Computed values

Mg27Cd8SnTe36 in P-4m2 by HSEsol → theoretical energy gap including spin-orbit interaction 1.56 eV, energy relative to the most stable decomposition products 17 meV atom⁻¹
karrooite (MgTi2O5) in Cmcm by r2SCANh → mean atomic volume 11.2 Å^3/atom [experiment: volume 11.37 Å³/atom (diffraction)]
TiTa2AlB4 in P63/mmc by DFT (r2SCAN) → ρ_calc 9.03 g/cm^3, energy of cohesion 6.87 eV/atom, N(EF) 0.368 per eV per atom
SrY₂Te₄ in No. 62 by r2SCAN+rVV10 → E_form -1.79 eV/atom